Calculated properties

Calculations on Ba2ScTaO6 [P4/mmm] with SevenNet-0 (machine-learned potential) yield a formation energy of -3.2 eV/atom. Calculations on tetragonal Ag8Sn [#139] with r²SCAN yield a density of 10.08 g/cm^3, a mean nearest-neighbor separation of 2.895 angstrom, a unit cell dimension a of 8.809 angstrom, a unit-cell edge length c of 4.166 angstrom and a mean bond length between the Sn site and its 12 nearest neighbours of 2.966 angstrom. Calculations on VPtAl [P63/mmc] with MACE-MPA-0 (machine-learned potential) yield a formation energy of -0.7 eV/atom. Calculations on orthorhombic GeSSe [#46] (at the lattice parameters of SiSSe) with optB88-vdW yield a reciprocal of the direction-averaged inverse hole effective mass of 1.808 m_0. With HSE06, we obtain for cubic CeGaO3 [#221] (remark: doubtful) a calculated bandgap energy of 3.6 eV. With PBEsol, we obtain for monoclinic NiAg3Cu4 [#10] (remark: without LO-TO splitting) a highest Γ-point phonon frequency of 249 1/cm. Calculations on monoclinic C2H6Cd [#14] (+6.75% [010]/[100] shear strain) with r2SCAN+D3(BJ)-ATM+SOC yield a calculated direct band gap of 4.285 eV. With rSCAN, we obtain for monoclinic Ti5Pd2NiSi8 [#6] a density of electronic states g(E) within roughly 0.4 eV on either side of the Fermi level of 0.427 states/eV per atom. With PBEsol+DMFT, we obtain for tetragonal Ti4Fe2IrRh [#123] a long-time d-shell moment in the paramagnet (maximum over sites) of 0.780 μ_B, a largest instantaneous d-shell moment m_inst of 1.840 μ_B and a quasiparticle mass renormalisation of 1.683. Calculations on wurtzite GaSb with WC yield a calculated bandgap energy of 0.0 eV. As measured, GaSb (P63mc) has a band gap of 0.84 eV (nanostructure, monochromated valence EELS onset). With PET-OMat-S (machine-learned potential), we obtain for La3InN2 [P63/mmc] a lowest zone-center optical phonon frequency (negative if imaginary) of 17.61 1/cm. Calculations on orthorhombic Ir3Fe3Pt [#63] with r²SCAN yield a magnetic moment of 0.0 Bohr magnetons per atom. Calculations on trigonal SnSeO [#144] ((0001) plane strained biaxially by -1%) with MACE-MPA-0+D3(BJ) (machine-learned potential) yield an atomic volume of 24 Å^3/atom. With PBEsol, we obtain for hexagonal WTeO6 [#191] ((11-20) plane strained biaxially by -1.2%) an atomic volume of 14 Å^3/atom. Calculations on tetragonal Ba2SrFeO6 [#87] with PBEsol yield a unit cell dimension a of 5.901 angstrom, a unit-cell edge length c of 8.395 angstrom, a density of 5.841 g/cm^3 and a mean nearest-neighbor separation of 2.087 angstrom. Calculations on Mo4Ir2PtAg [Pmm2] with r²SCAN yield a formation energy of -0.1 eV/atom. With MACE-MPA-0 (machine-learned potential), we obtain for monoclinic Mg2Cd2Zn3S7 [#8] a Voigt–Reuss–Hill shear modulus of 22.52 GPa, a Hill-averaged Young's modulus of 60.01 GPa, a ν (Hill average) of 0.332, a longitudinal sound velocity v_l (polycrystalline) of 4.964 km s⁻¹, a polycrystalline transverse sound velocity of 2.488 km s⁻¹ and a Debye temperature Θ_D from the average sound velocity of 293.8 K. Calculations on orthorhombic Ni2AgCu5 [#25] with r²SCAN yield a maximum distance from Ag to its first-shell neighbors of 2.788 angstrom. With PET-OMat-S (machine-learned potential), we obtain for tetragonal WMo2SiN2 [#99] an atomic volume of 12 Å^3/atom. With non-SCC DFTB (tight binding), we obtain for monoclinic SiO2 [#9] ((001) plane strained biaxially by -0.75%) an energy relative to the unstrained structure of 0.329 meV per atom and a mean biaxial stress (tension positive) of -0.505 GPa. Calculations on hexagonal ZrRhGa [#194] with PBEsol (remark: without LO-TO splitting) yield a highest Γ-point phonon frequency of 248 1/cm. With vdW-DF2, we obtain for Sr3SnS [Pm-3m] an atomic volume of 38 Å^3/atom. With r2SCAN+SOC, we obtain for CrCoPt2 [P4/mmm] (remark: doubtful: the cells may be in different spin or electronic states, so their differences needn't come from the stated change) a magnetic moment of 1.2 Bohr magnetons per atom. Calculations on tetragonal Co2Ag [#140] with PBEsol yield a density of electronic states g(E) within roughly 0.2 eV on either side of the Fermi level of 0.953 states/eV per atom, a spin polarisation near the Fermi level of -66.57 % and a max. atomic spin moment m_s of 1.740 μ_B. With PBEsol+DMFT, we obtain for monoclinic Mn2Fe5Co3 [#10] a long-time d-shell moment in the paramagnet (maximum over sites) of 1.159 μ_B, a largest instantaneous d-shell moment m_inst of 2.191 μ_B and a quasiparticle mass renormalisation of 2.068. With N12, we obtain for orthorhombic CoPt6Ni5 [#71] a magnetic moment of 0.6 Bohr magnetons per atom. With TM, we obtain for D022 VPt3 [#139] (uniaxially strained by -1% along [001]) a density of electronic states g(E) within roughly 0.2 eV on either side of the Fermi level of 0.908 states/eV per atom, an average Fermi velocity of 3.198 10⁵ m/s, a spin polarisation near the Fermi level of 35.48 % and a max. atomic spin moment m_s of 0.781 μ_B. Measurements on unstrained VPt3 (phase not stated) find an ordered moment of 1 μB (for V, 1.7 K, atomically ordered). Calculations on monoclinic Ni3Au3Sn2 [#6] ((001) plane strained biaxially by -0.8%) with r²SCAN yield an atomic volume of 16 Å^3/atom. Calculations on FeSi2 [Cmce] (+1.5% biaxial strain in the (100) plane) with HSE06 yield a calculated direct band gap of 1.727 eV, a reciprocal of the direction-averaged inverse hole effective mass of 0.266 m_0, an energy relative to the unstrained structure of 8.180 meV per atom and a mean biaxial stress (tension positive) of 7.079 GPa. As measured, unstrained FeSi2 (Cmce) has a hole mass of 0.9 m_e (multi-band fit to Udono's measured conductivity). As measured, unstrained FeSi2 (beta, Cmce) has a smallest direct gap of 0.85 eV (optical). Calculations on rhombohedral Rb3VSeTe3 [#160] (at the lattice parameters of Rb3NbSeTe3) with HSE06 yield a calculated direct band gap of 1.625 eV and a reciprocal of the direction-averaged inverse hole effective mass of 0.933 m_0. With rVV10, we obtain for triclinic C18H10Cl2O2S2 [#2] (uniaxially strained by -1.2% along [100]) (remark: without LO-TO splitting) a highest Γ-point phonon frequency of 3131 1/cm. Calculations on V3Al [Pm-3n] (+0.5% biaxial strain in the (001) plane) with WC yield a density of electronic states g(E) within roughly 0.2 eV on either side of the Fermi level of 1.829 states/eV per atom.